[LDA] Y2SiBr2 [R-3m, No. 166]: ΔE_f = -1.67 eV per atom
[RPA@r²SCAN] VCr2 [C2/m]: ΔE_f = -0.08 eV per atom
[PBEsol] Hf3TiAl2C2 [P3m1, No. 156]: ΔE_f = -0.72 eV per atom
[PBEsol+D3(BJ)] Zn4S2SeTe [P-4m2] (remark: doubtful: it includes the strain energy of another functional's geometry): ΔE_f = -0.62 eV per atom
[PBEsol] InGa3P2Sb2 [R3m, No. 160]: ΔE_f = -0.12 eV per atom
[r2SCAN] Cd2Hg2SSe3 [Pm, No. 6]: ΔE_f = -0.50 eV per atom
[MACE-MPA-0 (machine-learned potential)] MgY2SiO6 [I4/m]: ΔE_f = -3.23 eV per atom
[optB88-vdW] V6C3N [R3, No. 146] (remark: doubtful: it includes the strain energy of another functional's geometry): ΔE_f = -0.73 eV per atom
[LDA] SnCd2ZnO4 [Imma] (remark: doubtful: it includes the strain energy of another functional's geometry): ΔE_f = -1.10 eV per atom
[r²SCAN+D3(BJ)] TaBS [R-3m, No. 166]: ΔE_f = -1.08 eV per atom
[PBEsol] Cd2Al2SiGeN6 [P1, No. 1]: ΔE_f = -0.74 eV per atom
[r²SCAN-L] Sc4C2SbP [P-6m2]: ΔE_f = -0.94 eV per atom
[HSE06] SnPb2Se3 [P-3m1, No. 164]: ΔE_f = -0.53 eV per atom
[RPA@r²SCAN] Sr3VPO8 [R3m, No. 160]: ΔE_f = -3.09 eV per atom
[mBEEF] Cu5In [C2/m, No. 12] (remark: doubtful: it includes the strain energy of another functional's geometry): ΔE_f = 0.01 eV per atom
[PBEsol] SrSnTe2 [Cm, No. 8]: ΔE_f = -0.99 eV per atom
[r²SCAN+rVV10] Hg2Zn3S4Se [Imm2, No. 44]: ΔE_f = -0.67 eV per atom
[PBEsol] K2Na4BiAs [Pmm2, No. 25]: ΔE_f = -0.36 eV per atom
[PBEsol] Al3In3SbAs5 [Cm, No. 8]: ΔE_f = -0.09 eV per atom
[r²SCAN+rVV10] HfW2O8 [P-3m1, No. 164] (remark: doubtful: it relaxed to a cell whose proportions differ from the given one's by over 8%): ΔE_f = -2.67 eV per atom
[vdW-DF3-opt2] Sn3S4Te2 [P3m1, No. 156]: ΔE_f = -0.32 eV per atom
[r²SCAN+D3(BJ)] CaLi2S2 [P-3m1, No. 164]: ΔE_f = -1.98 eV per atom
[HSE06] Y2Cu3Al [Cm, No. 8] (remark: doubtful: it includes the strain energy of another functional's geometry): ΔE_f = -0.34 eV per atom
[PBEsol+D3] In2GaAlN2P2 [Amm2, No. 38]: ΔE_f = -0.33 eV per atom
[LDA] CaAg2Te2 [P-3m1, No. 164] (remark: doubtful: it includes the strain energy of another functional's geometry): ΔE_f = -0.63 eV per atom
[HSE06] BaGa2O4 [C2, No. 5]: ΔE_f = -2.31 eV per atom
[r2SCAN] MoRu2Cu [P4/mmm, No. 123]: ΔE_f = 0.12 eV per atom
[LDA] Zr2Pd2LiAg [Amm2]: ΔE_f = -0.43 eV per atom
[optB88-vdW] Ti2Ag2InGa [P-6m2] (remark: doubtful: it includes the strain energy of another functional's geometry): ΔE_f = -0.02 eV per atom
[MS1] Zn4La [I4/mmm, No. 139]: ΔE_f = -0.28 eV per atom [measured: Zn4La (Cmcm): formation enthalpy = -162 kJ/mol, or -0.336 eV per atom (give or take 0.031, at 298 K, by solution calorimetry in tin)]
[PET-OMat-S+D3(BJ) (machine-learned potential)] NaSnSb [R3m]: ΔE_f = -0.25 eV per atom
[LDA] CaCdF2Cl2 [P2/m, No. 10] (remark: doubtful: it includes the strain energy of another functional's geometry): ΔE_f = -2.60 eV per atom